{"formula": "WTi₂ZrC₄", "sg": "R3m", "xc": "DFT-PBEsol", "volume per atom [Å^3/atom]": 10.6}
{"formula": "Ga₃NAs₂", "sg": "P3m1", "xc": "DFT-r2SCAN", "volume per atom [Å^3/atom]": 18.8}
{"formula": "InMgF₃", "sg": "Pm-3m", "xc": "DFT-HSE06", "volume per atom [Å^3/atom]": 13.7}
{"formula": "SrNiAgGa", "sg": "R3m", "xc": "DFT-r2SCAN", "volume per atom [Å^3/atom]": 21.7}
{"formula": "ordered AgBTe₀.₅Se₁.₅", "sg": "C2", "xc": "DFT-PBEsol", "volume per atom [Å^3/atom]": 19.6}
{"formula": "Ga₆Sb₃SeS₂", "sg": "C2/m", "xc": "DFT-r2SCAN", "volume per atom [Å^3/atom]": 21.2}
{"formula": "CaSnO3", "sg": "Cmcm", "xc": "DFT-r2SCAN", "volume per atom [Å^3/atom]": 12.2, "lab value": "CaSnO3 (Pm-3m): volume 10.97 Å³/atom (diffraction)"}
{"formula": "PbClI", "sg": "Pnma", "xc": "r²SCAN+rVV10", "volume per atom [Å^3/atom]": 30.1}
{"formula": "L12 TiRh₃", "case": "[111] axis strained uniaxially by -3%", "xc": "PET-MAD-S 1.6 (machine-learned potential)", "volume per atom [Å^3/atom]": 13.8, "lab value": "unstrained TiRh3 (Pm-3m): volume 13.96 Å³/atom (diffraction)"}
{"formula": "Mg₂Cd₃ZnSe₆", "sg": "P-4m2", "xc": "DFT-PBEsol", "volume per atom [Å^3/atom]": 26.4}
{"formula": "monoclinic Cu₂SiS₃", "xc": "DFT-HSE06", "volume per atom [Å^3/atom]": 17.8}
{"formula": "GaB7N8", "sg": "P3m1", "xc": "DFT-r2SCAN", "volume per atom [Å^3/atom]": 6.5}
{"formula": "ordered Mg₀.₅Cd₀.₅GeBiAs", "sg": "C2", "xc": "DFT-PBEsol", "volume per atom [Å^3/atom]": 28.8}
{"formula": "MgCd₂O₃", "sg": "P-3m1", "case": "-0.75% (0001) biaxial strain", "xc": "DFT-PBEsol", "volume per atom [Å^3/atom]": 11.7}
{"formula": "CaRhSn₃", "sg": "I4mm", "xc": "DFT-r2SCAN", "volume per atom [Å^3/atom]": 24.9}
{"formula": "Y₃ZrSn₂", "sg": "P-4m2", "xc": "DFT-PBEsol", "volume per atom [Å^3/atom]": 26.5}